Zn3(BO3)2 (space group No. 58) / r2SCAN+rVV10, without spin-orbit coupling, over all directions / electron effective mass m* 0.40 m_e
rubidium lithium oxide RbLiO2 (space group No. 12) / r2SCANh / V/N 14 Å³/atom
Ca3Sc4O9 (space group C2/m) / r2SCAN meta-GGA / optical dielectric constant calculated with r2SCAN 4.09
osmium oxide OsO2 (space group No. 136), spin-unpolarized / r2SCAN meta-GGA / V/N 11 Å³/atom; vs lab value: OsO2 (P42/mnm): volume = 10.75 Å³/atom (diffraction)
TiRu4Ga5 (space group Cmmm) / r2SCAN meta-GGA / G 94 GPa / E-modulus 244 GPa
NdCrB4 (space group Pbam) / r2SCAN meta-GGA / calculated density 6.29 g/cm³ / total DOS at the Fermi energy 0.054 per eV per atom
scandium zirconium nitride Sc2ZrN (space group No. 194) / r2SCAN meta-GGA / V/N 18 Å³/atom
Rh2AgSn intermetallic (space group No. 225) / r2SCAN meta-GGA / energy above the lowest-energy combination of other phases 28 meV atom⁻¹ / total DOS at the Fermi energy 0.40 per eV per atom
willemite (Zn2SiO4), H_i defect / r2SCAN, against HSE06's band edges / donor level below the CBM 0.78 eV / energy of the defect's acceptor level (E_VBM = 0) 4.05 eV / ionisation energy of the defect's deepest level with respect to the closer band edge 0.78 eV / formation energy of H_i⁺ at the VBM relative to H2 gas -1.99 eV
trigonal BaSi2 (space group No. 164), face: (0 0 1) / r2SCAN+rVV10 / A({0001})/A_total from the Wulff construction 0.0 %
Sc3Hf2B4N3 (space group No. 186), partner: Ag(111) / r2SCAN meta-GGA / work of adhesion Wad on Ag(111) (r2SCAN) 2.83 J/m²
magnesium cadmium vanadium fluoride Mg3CdV4F16 (space group No. 44), (010) face / r2SCAN+U / surface energy σ 0.7 J/m²
Ni2Pt8Cu3Zn2Al (space group No. 123), (110) face / r2SCAN meta-GGA / surface energy σ 1.9 J/m²
magnesium gallium fluoride MgGaF5 (space group No. 15) / HSE06 hybrid DFT / theoretical Eg (direct) 8.05 eV
TiW3 intermetallic (space group No. 71) / r2SCAN meta-GGA / bulk modulus B 256 GPa
tungsten molybdenum oxide WMoO6 (space group No. 14) / r2SCAN+U / V/N 13 Å³/atom